First-principles data

[PBEsol+DMFT] niobium oxide (NbO) in Pm-3m, +1.5% strain applied along the [111] axis: maximum long-time d-shell magnetic moment in the paramagnetic phase = 0.114 μB, largest instantaneous d-electron local moment = 1.581 μB, quasi-particle mass in units of the bare band mass = 1.136
[HSE06] AgAuBaSeSiTe3 in P1: theoretical min. direct gap = 0.937 eV, hole eff. mass (directional harmonic avg.) = 0.325 m_e
[r2SCAN] Pt3Cu4Sn in C2/m: heat of formation = -0.2 eV atom⁻¹
[PBEsol] lithium ytterbium rhodium antimonide (LiYbRhSb) in F-43m: average volume per atom = 18 Å³/atom
[PET-MAD-S 1.6 (machine-learned potential)] intermetallic In6Ag2Ga in P-3m1: lowest zone-center optical phonon frequency (negative if imaginary) = 28.27 cm^-1
[LDA] CdMg3PbSeTe4 in Cm (remark: doubtful): conduction-band effective mass = 0.52 m_e
[PBEsol] Bi2GaIn2P in I-4m2, sheared by +1.2% between the [001] and [110] axes: D(E) averaged from about 0.2 eV below to about 0.2 eV above EF = 0.088 states/eV per atom, E_strained − E_unstrained = 0.338 meV/atom, shear stress σs = 0.289 GPa
[vdW-DF-C09] Ba4SbSe8Y in Cmmm (remark: doubtful: it includes the strain energy of another functional's geometry): heat of formation = -1.6 eV atom⁻¹
[PET-OMat-S (machine-learned potential)] intermetallic Mn5Fe2Ni3 in P4/mmm: average volume per atom = 12 Å³/atom
[r2SCAN+D3(BJ)] S2Se4TaTi2 in P3m1: ρ = 5.567 g/cm3, mean NN distance = 2.530 Å, length of lattice vector a = 3.416 Å, c-axis length = 19.38 Å, average Ta-site bond length (6 nearest neighbors) = 2.492 Å
[HISS] MgCoNi3O8 in R-3m, +3% biaxial strain in the (11-20) plane, other dimensions held: theoretical bandgap energy = 0.0 eV
[AM05] Al2AuCo2FeTi2 in P-4m2, ε_biax = +1.5% in the (001) plane: net magnetic moment μ = 0.0 μB per atom
[DD-RSH-CAM] CO2 in C222_1: theoretical min. direct gap = 12.01 eV
[PBEsol] Fe6N2Si3 in R-3m, 6 GPa: average volume per atom = 11 Å³/atom
[PBEsol] intermetallic Fe2PtCo2Ni2 in C2/m: D(E) averaged from about 0.2 eV below to about 0.2 eV above EF = 0.992 states/eV per atom, spin polarization near EF = -67.93 %, maximum atom-resolved spin moment = 2.687 μB
[MS1] Mg2Zn3S5 in I-4m2: conduction-band effective mass = 0.23 m_e
[PBEsol+D3] Ga2AlP3 in Cm, at 4 GPa: average volume per atom = 19 Å³/atom
[r2SCAN+D3(BJ)] gray As in R-3m, -2% strain applied along the [1-100] axis: length of lattice vector a = 3.706 Å, c-axis length = 10.78 Å, ρ = 5.747 g/cm3, mean NN distance = 2.489 Å, distance from arsenic to the closest atom in its first coordination shell = 2.489 Å, longest As bond length in the first coordination shell = 2.511 Å; vs experimental value: unstrained As (R-3m): a = 3.76, c = 10.555 Å (powder, 298 K); unstrained As (grey, R-3m): density 5.78 g/cm³ (293 K)
[MACE-MPA-0 (machine-learned potential)] C6H28N6S6Si2 in P-1: heat of formation = -0.4 eV atom⁻¹
[HSE06+D3(BJ)] AsCdI in P2_1/m, ε_biax = +1.5% in the (001) plane: theoretical bandgap energy = 0.0 eV
[r2SCAN] CdCuGaHgTe4 in I-4 (remark: doubtful): hole eff. mass (directional harmonic avg.) = 0.112 m_e
[AFQMC] CaH2Te2 in P-3m1: cohesive energy = 2.820 eV atom⁻¹
[SCAN+rVV10] HS2Sb in C2/m (remark: doubtful): hole eff. mass (directional harmonic avg.) = 0.771 m_e
[GLLB-SC] Al4GeS10Zr in Amm2, ε_biax = +1% in the (100) plane (remark: doubtful): conduction-band effective mass = 0.62 m_e